Ta<sub>9</sub>O<sub>25</sub>As in I-4, no. 82 was studied in r²SCAN, where its volume per atom equals 13 Å3/atom. Co<sub>2</sub>Ni<sub>7</sub>BaO<sub>18</sub> in C2/m, no. 12 was studied in r²SCAN+U+rVV10, where its volume per atom equals 13 Å3/atom. Within r²SCAN, Ac3Fe2Sb6 in P2/c is found to have a volume per atom of 30 Å3/atom. Within r²SCAN, trizinc diborate in P-1, no. 2 is found to have a volume per atom of 11 Å3/atom. Experimentally, Zn3(BO3)2 (Cc) has a volume of 11.16 Å³/atom (diffraction). HgCdZnS<sub>3</sub>HCl in P2<sub>1</sub>/m, no. 11 was studied in HSE06+D3, where its volume per atom equals 22 Å3/atom. Within r²SCAN, Al<sub>4</sub>BeMgSi<sub>2</sub>N<sub>8</sub> in Pm, no. 6 is found to have a volume per atom of 10 Å3/atom. Zn38PdO40 in P3m1 was studied in HSE06, where its volume per atom equals 12 Å3/atom. Zr<sub>5</sub>Y<sub>2</sub>N<sub>8</sub> in R-3m, no. 166 was studied in r²SCAN, where its volume per atom equals 13 Å3/atom. Ba4Ga8Ge15 in I-42m was studied in r²SCAN, where its volume per atom equals 23 Å3/atom. Zn<sub>2</sub>CdMg<sub>2</sub>S<sub>5</sub> in Pm, no. 6 was studied in r²SCAN, where its volume per atom equals 22 Å3/atom. Within r²SCAN, copper(I) hexafluoroarsenate in C2/m, no. 12 is found to have a volume per atom of 14 Å3/atom. TlPdTb in P-62m, no. 189 was studied in r²SCAN, where its volume per atom equals 22 Å3/atom. In experiments on TlPdTb (P-62m), the volume is 21.80 Å³/atom (diffraction). Within r²SCAN+rVV10, Sn<sub>3</sub>CuNi<sub>2</sub>Zr<sub>3</sub> in Imm2, no. 44 is found to have a volume per atom of 19 Å3/atom. In4Ga8O15(AsO4)2 in P321 was studied in r²SCAN+rVV10, where its volume per atom equals 11 Å3/atom. MgTiTeO6 in P42nm was studied in r²SCAN, where its volume per atom equals 11 Å3/atom. Within r²SCAN, Be4ZrN4 in C2/c is found to have a volume per atom of 9 Å3/atom. Within HSE06, GeSi<sub>7</sub> in P6<sub>3</sub>mc, no. 186 is found to have a volume per atom of 20 Å3/atom. Within r²SCAN+rVV10, Zn<sub>2</sub>LiPSe in R3m, no. 160 is found to have a volume per atom of 18 Å3/atom. MnSbS<sub>2</sub>Br in C2/m, no. 12 was studied in r²SCAN+U+rVV10, where its volume per atom equals 23 Å3/atom. Measurements on it find a volume of 23.38 Å³/atom (diffraction). Be<sub>8</sub>Zn<sub>2</sub>PoTe<sub>9</sub> in P1, no. 1 was studied in r²SCAN+rVV10, where its volume per atom equals 24 Å3/atom. AgSrTeF in P4/nmm, no. 129 was studied in r²SCAN+rVV10, where its volume per atom equals 22 Å3/atom. Within r²SCAN, WTi<sub>4</sub>Sc<sub>3</sub>N<sub>8</sub> in R-3m, no. 166 is found to have a volume per atom of 10 Å3/atom. Ca<sub>2</sub>C<sub>3</sub> in C2/m, no. 12 was studied in r²SCAN, where its volume per atom equals 15 Å3/atom. Cd<sub>3</sub>MgS<sub>4</sub> in P-43m, no. 215 was studied in r²SCAN+rVV10, where its volume per atom equals 24 Å3/atom. Na<sub>4</sub>P<sub>2</sub>Se<sub>6</sub> in C2/m, no. 12 was studied in r²SCAN+rVV10, where its volume per atom equals 25 Å3/atom. Pd<sub>2</sub>LaSr in Pmmn, no. 59 was studied in r²SCAN, where its volume per atom equals 27 Å3/atom. Zn<sub>2</sub>YNaS<sub>4</sub> in P-3m1, no. 164 was studied in r²SCAN+rVV10, where its volume per atom equals 21 Å3/atom. Within HSE06+D3, Mo<sub>7</sub>W<sub>2</sub>Se<sub>4</sub>S<sub>62</sub> in C2, no. 5 is found to have a volume per atom of 24 Å3/atom. AlRu<sub>3</sub>Ti<sub>3</sub>NaTe in I-4m2, no. 119 was studied in r²SCAN, where its volume per atom equals 18 Å3/atom. Cu2CdGeSe2S2 in C2 was studied in r²SCAN, where its volume per atom equals 21 Å3/atom. Within r²SCAN+U+rVV10, AlMn<sub>5</sub>BiPbCa<sub>2</sub>O<sub>16</sub> in Pm, no. 6 is found to have a volume per atom of 12 Å3/atom. disodium disilicate in P2<sub>1</sub>/c, no. 14 was studied in r²SCAN, where its volume per atom equals 13 Å3/atom. In the lab, it shows a volume of 12.80 Å³/atom (diffraction).